Simulation summary

Compound & Space group & System & Functional & Remark & Result & observed \\
\hline
ReMoSe$_{4}$ & P$\bar{6}$m2 & - & rev-vdW-DF2 & - & heat of formation -0.38 eV/atom & - \\
MgCu2-type Al$_{2}$Sc & - & - & RPBE & - & density of states within about 0.2 eV of the Fermi energy 0.593 states/eV per atom & - \\
ordered In$_{0.5}$Ga$_{0.5}$S & P$\bar{6}$m2 & +0.75% biaxial strain parallel to (0001) & PBE+D3(BJ) & - & (0001) out-of-plane strain -0.459 % & - \\
Ti$_{2}$Pb$_{3}$S$_{7}$ & I4/mmm & - & r²SCAN & doubtful: it includes the strain energy of another functional's geometry & heat of formation -0.92 eV/atom & - \\
SnIn$_{3}$Pd$_{8}$ & P$\bar{6}$m2 & at 12 gigapascals & CHGNet 0.3.0 (machine-learned potential) & - & mean atomic volume 15.9 Å3/atom & - \\
normal spinel Ga$_{2}$MgO$_{4}$ & - & - & GGA-PBE & - & mean atomic volume 11.0 Å3/atom & - \\
LaLu2SbO6 & R32 & - & AM05 & - & electron effective mass m* 0.58 mₑ & - \\
CrMo$_{2}$W$_{3}$N$_{6}$ & C2/m & +2.4% biaxial strain parallel to (001) & MACE-MPA-0 (machine-learned potential) & - & energy relative to the unstrained structure 21.60 meV per atom; mean in-plane stress (negative in compression) 14.05 GPa & - \\
CaMgOS & R3m & - & MACE-MPA-0 (machine-learned potential) & - & mean atomic volume 15.9 Å3/atom & - \\
Bi$_{2}$Cd$_{3}$ & Pn$\bar{3}$m & - & PET-OMAD-S (machine-learned potential) & - & mean atomic volume 32.6 Å3/atom & - \\
ordered Mg$_{0.5}$Zn$_{0.5}$Al$_{2}$O$_{4}$ & Cm & +0.75% biaxial strain parallel to (001) & GGA-PBE & - & mean atomic volume 10.1 Å3/atom & - \\
LuS$_{2}$ & P4/nmm & - & GGA-PBEsol & - & mean atomic volume 18.1 Å3/atom & - \\
AlGa$_{2}$ScIn$_{2}$N$_{6}$ & Cm & - & GGA-PBEsol & - & mean atomic volume 13.0 Å3/atom & - \\
ordered Sc$_{0.5}$In$_{0.5}$N & P4/mmm & - & GGA-PBE & - & elastic tensor component C$_{33}$ 275.7 GPa; elastic tensor component C$_{44}$ 125.7 GPa & - \\
Ni$_{3}$Fe$_{2}$Mn & P2/m & - & MACE-MPA-0 (machine-learned potential) & - & Hill shear modulus 85.50 GPa; E$_{Hill}$ 217.3 GPa; Poisson's ratio (Hill) 0.271; polycrystalline longitudinal elastic wave velocity v$_{l}$ 5.755 km/s; isotropic aggregate V$_{S}$ 3.226 km/s; θ$_{D}$ from elastic constants 473.0 K & - \\
Zn & P6/mmm & - & RPBE & - & density of states within about 0.2 eV of the Fermi energy 0.319 states/eV per atom; mean magnitude of the group velocity on the Fermi surface 12.82 10⁵ m/s & - \\
ordered W$_{0.5}$Mo$_{0.5}$Se$_{1.5}$Te$_{0.5}$ & P3m1 & -1.2% biaxial strain parallel to (0001) & HSE06@PBE & - & calculated electronic band gap 1.02 eV & - \\
Ni$_{4}$Pt$_{2}$PdMn & Pmm2 & - & TPSS & - & density of states within about 0.2 eV of the Fermi energy 1.202 states/eV per atom; DOS spin polarization near E$_{F}$ -41.93 %; maximum spin magnetic moment on a single atom 3.514 μB & - \\
Nb$_{4}$CP$_{3}$ & P3m1 & - & DFT-LDA & - & heat of formation -0.76 eV/atom & - \\
Cu7Zn & P2/m & -3% uniaxial strain along [100] & GGA-PBE & - & calculated electronic band gap 0.00 eV & - \\
ordered Sn$_{0.5}$Ge$_{0.5}$Se & Pmn2$_{1}$ & - & DFT-LDA & doubtful & electron effective mass m* 0.18 mₑ & - \\
Zn$_{2}$Li & P6$_{3}$/mmc & - & PET-OMat-S (machine-learned potential) & - & mean atomic volume 16.0 Å3/atom & - \\
Na2CO3 & C2/m & +2% uniaxial strain along [001] & GGA-PBEsol & - & lowest ω$_{opt}$(Γ) (< 0 if imaginary) -72.97 1/cm; orientationally averaged electronic relative permittivity ε$_{r}$,∞ 2.366; directionally averaged long-wavelength refractive index 1.538 & unstrained Na2CO3 (C2/m): refractive index = 1.535 (powder) \\
In$_{2}$GeSiO$_{7}$ & Cm & +1.5% biaxial strain parallel to (100) & MACE-MPA-0 (machine-learned potential) & - & energy relative to the unstrained structure 3.418 meV per atom; mean in-plane stress (negative in compression) 2.780 GPa & - \\
Bi$_{2}$Zn$_{3}$ & Pn$\bar{3}$m & - & DFT-LDA & - & heat of formation 0.32 eV/atom & - \\
SiGe & P63/mmc & - & GGA-PBE & - & polycrystalline longitudinal elastic wave velocity v$_{l}$ 4.869 km/s; isotropic aggregate V$_{S}$ 2.447 km/s; θ$_{D}$ from elastic constants 308.5 K & - \\
Pt3S3Te2Se & - & sheet, +2% biaxial strain in its plane & r2SCAN+rVV10 & doubtful & E$_{vac}$ − E$_{CBM}$ 3.96 eV & - \\
SnTiZrSe$_{6}$ & - & two-dimensional structure, biaxial strain ε$_{∥}$ = +2.4% & r²SCAN & - & E$_{vac}$ − E$_{VBM}$ 6.22 eV & - \\
fluorite HfO$_{2}$ & - & - & GW (G₀W₀@LDA) & - & calculated E$_{g}$ (direct) 5.609 eV & HfO2 (monoclinic, P21/c): smallest direct gap = 5.61 eV (powder, 300 K, diffuse reflectance) \\
Sn$_{2}$CSe$_{6}$ & C222 & at 1.5 gigapascals & DFT-LDA & - & mean atomic volume 30.3 Å3/atom & - \\
vacancy-ordered double perovskite PtCs$_{2}$Cl$_{6}$ & Fm$\bar{3}$m & +0.5% [111] uniaxial strain & GGA-PBEsol & - & directional harmonic mean hole mass ⟨1/m$_{h}$*⟩⁻¹ 3.293 mₑ; energy relative to the unstrained structure 0.001 meV per atom; tension-positive uniaxial stress 0.094 GPa & - \\
Li2ClF & P4/mmm & +3% uniaxial strain along [100] & PBE+D3(BJ) & - & energy relative to the unstrained structure 2.915 meV per atom; tension-positive uniaxial stress 2.400 GPa & - \\